F1 Fe1 Ni1 O2 (space group Pnma)
functional: r2SCAN+rVV10
enthalpy of formation: -1.69 eV per atom

I1 Mn2 P1 (space group P$\bar{3}$m1)
functional: r2SCAN+rVV10
max. atomic moment: 4.28 Bohr magnetons
μ$_{0M}$: 0.00 T
E(lowest non-FM order) − E(FM): -313 meV per magnetic atom

europium(III) hydroxide (Eu(OH)$_3$) (space group P$\bar{1}$)
functional: the Hubbard-I limit (on PBEsol, with multiplets scaled to measurement)
charge transfer energy Δ$_{CT}$ from the occupied bands to the 4f shell: 3.63 eV
Hubbard-I lanthanide valency: 3

Cs2 F2 Fe2 O3 (space group R$\bar{3}$c)
functional: r2SCAN
atomic volume: 23.3 Å^3/atom